[AM05] La6As3PSe2 (#12): density of states within about 0.4 eV of the Fermi level = 0.336 states/eV per atom
[AM05] HfFe6Ge6 (P6/mmm): density of states within about 0.4 eV of the Fermi level = 1.018 states/eV per atom, spin polarisation near the Fermi level = -38.95 %, largest spin moment on one atom = 1.339 μB; vs observed: ordered moment 1.9 μB (for Fe, powder neutron diffraction at low temperature)